DFT results

DFT (LDA) predicts that SiTe2F5 [C2/m] has a V/N of 16.1 Å³ per atom. optPBE-vdW predicts that RhLaGe [P-6m2] has a mean density of states in a window of roughly ±0.2 eV centred on E_F of 0.904 states/eV per atom and an average v_F of 3.498 10⁵ m/s. DFT-PBEsol gives GaInPSb [Pm] an enthalpy of formation of -0.13 eV per atom. rev-vdW-DF2 gives Hg3GaNi2Co2 [Fmmm] a mean density of states in a window of roughly ±0.4 eV centred on E_F of 0.956 states/eV per atom, an electron spin polarization in an energy window around E_F of -30.54 % and a largest atomic spin magnetic moment of 0.820 Bohr magnetons. LDA (VWN) predicts that MgAl2SnO6 [R3] has a calculated E_g^dir of 3.432 eV. DFT-HSE06 gives Ba2Sc2O5 [C2/m] an effective mass of electrons of 0.95 m₀. r2SCAN+D3(BJ) gives KB2BiO6 [R-3] an effective mass of electrons of 1.06 m₀. DFT-PBEsol gives Ti4Pt4Ge3Si [Pmm2] (remark: without LO-TO splitting) a highest Γ-point phonon frequency of 338 cm^-1. DFT-HSE06 predicts that In2YSi2 [I4/mmm] (on the lattice of Mg2YSi2) has a calculated band gap E_g of 0.00 eV. Measurements on BN (hexagonal (h-BN), P63/mmc) find a smallest direct gap of 6.45 eV (film, doped, 300 K, photocurrent excitation spectroscopy). GFN1-xTB (tight binding) gives h-BN [P63/mmc] (+3.6% uniaxial strain along [1-100], other dimensions held) a calculated E_g^dir of 3.895 eV. DFT-r2SCAN gives AgNi5 [P4/mmm] a softest optical mode frequency at q = 0 (negative if unstable) of 85.65 cm^-1. DFT-r2SCAN predicts that CdBeO2 [Pmc2_1] (remark: without LO-TO splitting) has a highest Γ-point phonon frequency of 805 cm^-1.